Calculated properties

PET-OMat-S (machine-learned potential) gives monoclinic V2CrInO8 in C2/m, #12 (remark: without LO-TO splitting) a highest Γ-point phonon frequency of 904 cm⁻¹.
PET-OMat-S (machine-learned potential) predicts that wurtzite Si0.5Ge0.5 in P63mc, #186 (remark: without LO-TO splitting) has a highest Γ-point phonon frequency of 397 cm⁻¹. As measured, Si0.5Ge0.5 (diamond-type random alloy, Fd-3m) has a highest zone-centre phonon of 490 cm⁻¹ (film, 300 K, Raman scattering).